Computed values

Compound; Theory; Volume [Å^3/atom]; experiment
kesterite Cu2ZnGeSe4; HSE06; 22.1; Cu2ZnGeSe4 (I-42m): volume 21.73 Å³/atom (diffraction)